With TPSS, we obtain for InSc5N6 (P-6m2) a hole effective mass (harmonic mean over directions) of 0.301 m₀.
With DFT-PBEsol, we obtain for Co9Cu5 (P3m1) a net spin moment of 1.01 μB/atom.
Calculations on Pb2GeSi5 (Cm) (in the unit cell of Sn2GeSi5) with DFT (r2SCAN) (remark: doubtful) yield a DOS within ~0.2 eV of EF of 0.068 states/eV per atom.
Calculations on ZrCu (P-6m2) with DFT (LDA) yield an average volume per atom of 16.4 Å³ per atom.
Calculations on half-Heusler TiPtGe with DFT-PBEsol yield a lattice constant a of 5.915 Å, a volumetric mass density of 10.13 g/cc and a mean nearest-neighbor separation of 2.561 Å. Measurements on TiPtGe (F-43m) find a = 5.935 Å (powder, diffraction).
Calculations on YInSiMoS8 (I-4m2) with DFT-PBEsol yield a formation energy of -0.67 eV per atom.
Calculations on In4TeSeS2 (P3m1) with PBE+D3(BJ) yield a formation energy of -0.45 eV per atom.
Calculations on HfFeP (Pnma) with DFT-PBE yield an average volume per atom of 13.6 Å³ per atom.
With DFT (r2SCAN), we obtain for Sn2Ge2C (Cm) a computed electronic band gap of 0.00 eV.
With DFT-PBEsol, we obtain for La2Co2AlAs (P4mm) ((001) in-plane biaxial strain of +1.5%) a computed electronic band gap of 0.00 eV.
Calculations on InGaO3 (Cm) ((100) in-plane biaxial strain of +1.5%) with DFT-PBE (remark: doubtful) yield a hole effective mass (harmonic mean over directions) of 2.721 m₀.
Calculations on NaWOH3 (P-1) with DFT (r2SCAN) (remark: doubtful: it includes the strain energy of another functional's geometry) yield a formation energy of -0.46 eV per atom.
With Stillinger-Weber (force field), we obtain for HgZnSe2 (P3m1) an average volume per atom of 25.3 Å³ per atom.
With DFT-PBEsol, we obtain for MgCdTe2 (P3m1) (at 2 GPa) (remark: without LO-TO splitting) a highest-frequency Γ mode without LO–TO splitting of 262 cm⁻¹.
Calculations on LuNd2Ni3Si6 (Cmmm) with DFT-PBE yield a formation energy of -0.57 eV per atom.
Calculations on GeSi2C3 (P63mc) (-2.4% biaxial strain in (11-20), no Poisson relaxation) with MACE-MPA-0 (machine-learned potential) yield a ΔE vs. the undeformed cell of 20.74 meV per atom and an average of the two in-plane principal stresses (tension taken as positive) of -13.07 GPa.
Calculations on O3-type sodium cobalt oxide with DFT-PBE yield a hole effective mass (harmonic mean over directions) of 4.346 m₀.
With GFN1-xTB (tight binding), we obtain for SnSi2 (P-3m1) an average volume per atom of 24.9 Å³ per atom.
Calculations on C3Si (P-4m2) with DFT-PBEsol (remark: without LO-TO splitting) yield a highest-frequency Γ mode without LO–TO splitting of 1055 cm⁻¹.
Calculations on TlAlCO (P63mc) with DFT-PBE yield a formation energy of -0.15 eV per atom.
Calculations on Zr2NiZnAl2 (C2/m) ((001) in-plane biaxial strain of -3%) with DFT (LDA) yield a DOS within ~0.2 eV of EF of 0.644 states/eV per atom.
Calculations on anti-litharge copper monoiodide (ε_[110] = -1%, uniaxial) with PBE+D3(BJ) yield a lowest zone-center optical phonon frequency (negative if imaginary) of 18.35 cm⁻¹.
Calculations on K2SbNbO6 (Pmm2) with DFT-PBEsol yield an electron effective mass of 0.25 m₀.
Calculations on titanium monoaluminide (P4/nmm) with DFT-PBEsol yield a volumetric mass density of 3.867 g/cc, a mean nearest-neighbor separation of 2.752 Å, a lattice constant a of 2.927 Å, a cell length c of 7.501 Å and a mean bond length between the Al site and its 9 nearest neighbours of 2.787 Å. As measured, TiAl (P4/mmm) has a density of 3.91 g/cm³.
With PET-MAD-S 1.6 (machine-learned potential), we obtain for ZrMoN2 (P-3m1) a formation energy of -0.99 eV per atom.
With DFT-PBEsol, we obtain for Sr2ZrPbO6 (P4/m) a hole effective mass (harmonic mean over directions) of 1.152 m₀.
With PBE+U, we obtain for Sr3RuFeO7 (I4mm) an average volume per atom of 13.5 Å³ per atom.
With DFT (r2SCAN), we obtain for carborundum (P3m1) an average volume per atom of 10.4 Å³ per atom. Experiment gives SiC (R3m) a volume of 10.34 Å³/atom (diffraction).
Calculations on SnWO5 (I4mm) (under an applied pressure of 10 GPa) with HSE06@PBE yield a computed lowest direct bandgap of 4.156 eV.
Calculations on Cu2AgF3 (P-3m1) with DFT-PBE yield a largest single-site spin moment (m_max) of 0.000 μ_B.
With DFT-PBEsol, we obtain for TiMoN2 (Pmma) a DOS within ~0.4 eV of EF of 0.356 states/eV per atom and a configurational energy (Cc ordering taken as zero) of 2.401 meV per atom.
Calculations on NiZnSi2O6 (C2/c) with PBE+U yield a lattice constant a of 9.817 Å, a lattice parameter b of 9.173 Å, a cell length c of 5.342 Å and a cell angle beta (conventional cell) of 111.0 degrees.